Simulation summary

- GaSe, sheet: GGA-PBE calculated bandgap energy 1.82 eV
- Ag2NaPS4 [P-42c, no. 112]: DFT-LDA calculated bandgap energy 1.32 eV
- AlBi2Cu12Zn [P-6m2, no. 187], uniaxial [11-20] strain of -1.6%: GGA-PBEsol c lattice constant 8.427 Å, D_calc 9.688 g/cm3, average nearest-neighbour interatomic distance 2.552 Å, minimum first-shell distance around Al 2.622 Å, largest Al–ligand distance in the first coordination shell 2.764 Å, avg. transverse strain εT 0.615 %
- NbO8Ta2V [Cmm2, no. 35], (001) biaxial strain, ε = +1%: SevenNet-0 (machine-learned potential) mean atomic volume 12.2 Å^3/atom
- MoS8TaW2 [Pmm2, no. 25], [100], [001] shear strain component = +4.5%: DFT-LDA near-Fermi-level density of states (DOS, window half-width ≈ 0.4 eV) 0.217 states/eV per atom
- Ba2CaNb3O9 [Cmmm, no. 65], +2% strain along the [100] axis, no transverse cell relaxation: GGA-PBEsol average nearest-neighbour interatomic distance 2.189 Å, minimum first-shell distance around Ba 2.852 Å, largest Ba–ligand distance in the first coordination shell 2.928 Å
- MoAs (molybdenum monoarsenide) [I4_1md, no. 109], in the NbAs lattice: WC near-Fermi-level density of states (DOS, window half-width ≈ 0.2 eV) 0.774 states/eV per atom, average Fermi velocity 3.249 10⁵ m/s
- GeN4SnZn2 [Pc, no. 7], P = 7.5 GPa: PET-OMat-S+D3(BJ) (machine-learned potential) mean atomic volume 12.0 Å^3/atom
- S3Se2Zn5 [R3m, no. 160], uniaxial [1-100] strain of +2.4%: Stillinger-Weber (force field) E(ε) − E(0) 3.166 meV per atom, stress along the uniaxial loading direction (positive for tension) 2.035 GPa
- NbRu3O8 [R-3]: GFN1-xTB (tight binding) single-crystal elastic constant C44 44.09 GPa
- O5Pb2W [C2/m, no. 12]: HSE06@PBE calculated bandgap energy 3.96 eV [experimental value: band gap = 3.9 eV (powder, UV/Vis reflectance absorption edge)]
- Cu2Te2Tl [I4/mmm, no. 139]: TPSS calculated bandgap energy 0.00 eV
- Hf3S8V [P-3m1, no. 164]: rVV10 total magnetic moment per atom 0.08 μB/atom
- C2Ge3Si [P6_3/mmc, no. 194]: PET-OMAD-S (machine-learned potential) incompressibility 99 GPa
- LiPSe2 [Cm, no. 8]: GGA-PBE mean atomic volume 20.9 Å^3/atom
- CrMoO6 [P4/n, no. 85]: SevenNet-l3i5 (machine-learned potential) (remark: doubtful: it relaxed to a cell whose proportions differ from the given one's by over 8%) mean atomic volume 14.4 Å^3/atom